ordered CsNbTe0.5S0.5Se2 in P1 | LDA (remark: doubtful: it includes the strain energy of another functional's geometry) | formation energy per atom -0.88 eV per atom
CuInSb in P4/nmm | r2SCAN | calculated Eg 0.00 eV
BaB2SiTe6 in P1 | M05-2X | calculated Eg 4.23 eV
Ti2V3Ni in R-3m | r2SCAN+rVV10 | cell volume per atom 14.0 Å³ per atom
Ca4N2HI in R-3m | PET-MAD-S 1.6+D3(BJ) (machine-learned potential) | lowest optical phonon frequency at Γ (imaginary shown as negative) 71.10 cm⁻¹
AgNCO in P2_1/m, -1.5% uniaxial deformation along [100] | r2SCANh | calculated Eg 4.16 eV
ordered CdS0.6Se0.2Te0.2 in Imm2 | LDA | calculated Eg 0.40 eV
BTaO4 in F-43m | HSE06 | cell volume per atom 18.2 Å³ per atom [lab value: BTaO4 (I41/amd): volume 8.82 Å³/atom (diffraction)]
ordered HfPtZn0.5Hg0.5 in C2/m, -0.8% biaxial strain parallel to (001) | PBEsol | lowest optical phonon frequency at Γ (imaginary shown as negative) 57.72 cm⁻¹
FeCoNi2 in P4/mmm, -2% biaxial strain parallel to (001) | PBEsol | magnetic moment 1.34 Bohr magnetons per atom
CaScAu2Ga2 in P-3m1, at 8 GPa | PBEsol | cell volume per atom 17.9 Å³ per atom
BaPb2MgO in P4/mmm | PBEsol | B0 48 GPa
ordered Hf0.5Ti0.5SiC2 in P3m1 | vdW-DF-cx | cell volume per atom 12.5 Å³ per atom
Ba3BeN2O in P4/mmm | PBEsol | calculated Eg 0.44 eV
Hf2PdAg in P4/mmm | HSE06 | lowest optical phonon frequency at Γ (imaginary shown as negative) 34.33 cm⁻¹
SrMgZnGa2 in I-4m2, at 1 GPa | r2SCAN | lowest optical phonon frequency at Γ (imaginary shown as negative) 97.33 cm⁻¹
Zn2AsI in I-42d | TASK (remark: doubtful) | harmonic mean of the directional hole effective masses 0.378 mₑ
Nb2Ru in P-3m1, at 4 GPa | HISS | density of states within about 0.2 eV of the Fermi energy 0.284 states/eV per atom
Ga2Se2Te in R3m, in the unit cell of Sb2Se2Te | rVV10 | calculated Eg 0.00 eV
RbLi2Sb in R3m | HSE06 | calculated minimum direct band gap 0.940 eV
AgCuTlInS4 in I-4 | PET-OMat-S (machine-learned potential) | B0 54 GPa
BaScGeF in P4/nmm, +1% biaxial strain in the (110) plane | PBEsol (remark: doubtful) | static dielectric constant ε0 20.8
cubic ReO3 in Pm-3m | SOGGA | lowest optical phonon frequency at Γ (imaginary shown as negative) 366.4 cm⁻¹
PrSeF in P4/nmm | mBEEF | magnetic moment 0.67 Bohr magnetons per atom
ordered CuHgInTe0.5S2.5 in P1 | PBEsol | B0 64 GPa
gold in R-3m | HSE12s | calculated Eg 0.00 eV [lab value: Au (Fm-3m): band gap 0 eV (a metal, no gap)]
InAl5Sb6 in R3 | r2SCAN | Debye temperature from elastic constants 274.9 K
Na2PtI6 in R-3, -1.5% uniaxial strain along [11-20] | r2SCAN+D3(BJ) | calculated minimum direct band gap 1.516 eV
Rb2ZnGeSe4 in I-42m, -1% biaxial strain parallel to (100) | BEEF-vdW | cell volume per atom 30.1 Å³ per atom
K3Na6As2P in Immm | r2SCAN | cell volume per atom 24.1 Å³ per atom
Cu3Au3As2 in Fmmm | r2SCAN+D3(BJ) (remark: doubtful: the cell and its end members may not have kept one structure) | enthalpy of mixing ΔH_mix from the Pm-3m end members Cu3As and Au3As -4.853 meV atom⁻¹
β-beryllium oxide, under an applied pressure of 5 GPa | HSE06+BSE | binding energy of the lowest zero-momentum exciton 0.749 eV | refractive index at 589 nm including excitonic effects 1.754 [lab value: BeO (hexagonal, P63mc) at ambient pressure: refractive index 1.719 (293 K); BeO (wurtzite, P63mc) at ambient pressure: exciton binding energy 175 meV]